With revPBE, we obtain for szomolnokite (FeSO4·H2O) (space group C2/c) a G (polycrystalline average) of 21.6 GPa, a Young's modulus (isotropic average) of 54.6 GPa, an isotropic Poisson ratio ν of 0.265, a single-crystal elastic constant C11 of 85.6 GPa, a single-crystal elastic constant C12 of 44.5 GPa and a single-crystal elastic constant C13 of 19.5 GPa.
Calculations on Yb2Ti2O7 (space group Fd-3m) with PBE+D3 yield a G (polycrystalline average) of 97.2 GPa, a Young's modulus (isotropic average) of 248 GPa, an isotropic Poisson ratio ν of 0.273, a single-crystal elastic constant C11 of 323 GPa, a single-crystal elastic constant C12 of 111 GPa and a single-crystal elastic constant C13 of 111 GPa.
Calculations on cubic perovskite thallium manganese chloride (space group Pm-3m) with rVV10 yield a G (polycrystalline average) of 18.1 GPa, a Young's modulus (isotropic average) of 47.3 GPa, an isotropic Poisson ratio ν of 0.305, a single-crystal elastic constant C11 of 66.8 GPa, a single-crystal elastic constant C12 of 27.4 GPa and a single-crystal elastic constant C13 of 27.4 GPa.
In the lab, AlSb (F-43m) shows a shear modulus of 31.9 GPa, a Young's modulus of 83 GPa (polycrystal, 298 K), a Poisson's ratio of 0.26 (polycrystal, 298 K), a C11 of 89.4 GPa (cubic ZnS structure) and a C12 of 44.2 GPa (ZnS type, single crystal, adiabatic). Calculations on zincblende aluminum antimonide with vdW-DF3-opt2 yield a G (polycrystalline average) of 29.3 GPa, a Young's modulus (isotropic average) of 73.8 GPa, an isotropic Poisson ratio ν of 0.261, a single-crystal elastic constant C11 of 78.3 GPa, a single-crystal elastic constant C12 of 38.1 GPa and a single-crystal elastic constant C13 of 38.1 GPa.
In the lab, Mg3Bi2 (P-3m1) shows a shear modulus of 13.4 GPa (resonant ultrasound spectroscopy) and a Young's modulus of 36 GPa (by resonant ultrasound spectroscopy). With OFR2, we obtain for trigonal magnesium bismuthide a G (polycrystalline average) of 17.8 GPa, a Young's modulus (isotropic average) of 46.8 GPa, an isotropic Poisson ratio ν of 0.311, a single-crystal elastic constant C11 of 68.4 GPa, a single-crystal elastic constant C12 of 35.5 GPa and a single-crystal elastic constant C13 of 21.5 GPa.
Calculations on wolframite-type magnesium tungstate with r²SCAN+rVV10 yield a G (polycrystalline average) of 70.6 GPa, a Young's modulus (isotropic average) of 184 GPa, an isotropic Poisson ratio ν of 0.302, a single-crystal elastic constant C11 of 237 GPa, a single-crystal elastic constant C12 of 108 GPa and a single-crystal elastic constant C13 of 108 GPa.
Experiment gives Be4B (P4/nmm) a shear modulus of 135 GPa (ceramic, contains BeO and BeB2 impurities, some porosity) and a Poisson's ratio of 0.094 (ceramic, 1.5% voids). Calculations on Be4B (space group P4/nmm) with B3LYP yield a G (polycrystalline average) of 154 GPa, a Young's modulus (isotropic average) of 339 GPa, an isotropic Poisson ratio ν of 0.0961, a single-crystal elastic constant C11 of 381 GPa, a single-crystal elastic constant C12 of -10.7 GPa and a single-crystal elastic constant C13 of 51.9 GPa.
With DFT (LDA), we obtain for lanthanum calcium oxyborate (space group Cm) a G (polycrystalline average) of 41.0 GPa, a Young's modulus (isotropic average) of 109 GPa, an isotropic Poisson ratio ν of 0.336, a single-crystal elastic constant C11 of 165 GPa, a single-crystal elastic constant C12 of 76.8 GPa and a single-crystal elastic constant C13 of 94.1 GPa.
With OFR2, we obtain for wurtzite copper hydride a G (polycrystalline average) of 35.8 GPa, a Young's modulus (isotropic average) of 98.0 GPa, an isotropic Poisson ratio ν of 0.368, a single-crystal elastic constant C11 of 173 GPa, a single-crystal elastic constant C12 of 103 GPa and a single-crystal elastic constant C13 of 98.0 GPa.
In experiments on BaZrO3 (Pm-3m), the shear modulus is 103 GPa (cubic perovskite), the Young's modulus is 240.5 GPa (polycrystal, 96% dense, 298 K) and the Poisson's ratio is 0.31. Calculations on cubic BaZrO3 (space group Pm-3m) with MS2 yield a G (polycrystalline average) of 99.3 GPa, a Young's modulus (isotropic average) of 247 GPa, an isotropic Poisson ratio ν of 0.245, a single-crystal elastic constant C11 of 319 GPa, a single-crystal elastic constant C12 of 83.2 GPa and a single-crystal elastic constant C13 of 83.2 GPa.
With revPBE, we obtain for cubic rubidium borohydride (space group F-43m) a G (polycrystalline average) of 5.60 GPa, a Young's modulus (isotropic average) of 13.9 GPa, an isotropic Poisson ratio ν of 0.240, a single-crystal elastic constant C11 of 17.7 GPa, a single-crystal elastic constant C12 of 4.5 GPa and a single-crystal elastic constant C13 of 4.5 GPa.
As measured, AlC3Ta4 (P63/mmc) has a shear modulus of 132 GPa, a Young's modulus of 324 GPa and a Poisson's ratio of 0.23 (β). With r²SCAN+D3, we obtain for AlC3Ta4 (space group P63/mmc) a G (polycrystalline average) of 164 GPa, a Young's modulus (isotropic average) of 404 GPa, an isotropic Poisson ratio ν of 0.236, a single-crystal elastic constant C11 of 471 GPa, a single-crystal elastic constant C12 of 163 GPa and a single-crystal elastic constant C13 of 157 GPa.
Experimentally, MgB2 (P6/mmm) has a shear modulus of 115.6 GPa (polycrystal, 295 K, resonant ultrasound spectroscopy), a Young's modulus of 385 GPa (single crystal, 60 mN load, inclusion grains in sintered sample, nanoindentation) and a Poisson's ratio of 0.183 (ceramic, resonant ultrasound spectroscopy). With BEEF-vdW, we obtain for AlB2-type magnesium diboride (space group P6/mmm) a G (polycrystalline average) of 121 GPa, a Young's modulus (isotropic average) of 286 GPa, an isotropic Poisson ratio ν of 0.182, a single-crystal elastic constant C11 of 427 GPa, a single-crystal elastic constant C12 of 58.1 GPa and a single-crystal elastic constant C13 of 37.0 GPa.
As measured, Mo3Si (Pm-3n) has a Young's modulus of 294.2 GPa (293 K) and a C11 of 505 GPa (single crystal, nanoindentation). With DFT (r2SCAN), we obtain for A15 Mo3Si (space group Pm-3n) a G (polycrystalline average) of 140 GPa, a Young's modulus (isotropic average) of 357 GPa, an isotropic Poisson ratio ν of 0.276, a single-crystal elastic constant C11 of 498 GPa, a single-crystal elastic constant C12 of 149 GPa and a single-crystal elastic constant C13 of 149 GPa.
Measurements on FeCO3 (R-3c) find a shear modulus of 51 GPa (siderite, isotropic polycrystal average), a Poisson's ratio of 0.32 (siderite, isotropic polycrystal average), a C11 of 229 GPa (by Brillouin spectroscopy), a C12 of 112 GPa (by Brillouin spectroscopy) and a C13 of 75 GPa (by Brillouin spectroscopy). Measurements on FeCO3 (siderite, R-3c) find a Young's modulus of 125 GPa (film, 298 K, average, polycrystalline corrosion scale grown on carbon steel, Vickers micro-indentation). Calculations on siderite (FeCO3) (space group R-3c) with r²SCAN+D3 (remark: D3 may have made this false) yield a G (polycrystalline average) of 49.7 GPa, a Young's modulus (isotropic average) of 132 GPa, an isotropic Poisson ratio ν of 0.330, a single-crystal elastic constant C11 of 238 GPa, a single-crystal elastic constant C12 of 122 GPa and a single-crystal elastic constant C13 of 86.3 GPa.
With vdW-DF-cx, we obtain for stibnite (antimony trisulfide) a G (polycrystalline average) of 19.3 GPa, a Young's modulus (isotropic average) of 48.6 GPa, an isotropic Poisson ratio ν of 0.257, a single-crystal elastic constant C11 of 40.3 GPa, a single-crystal elastic constant C12 of 19.2 GPa and a single-crystal elastic constant C13 of 15.6 GPa.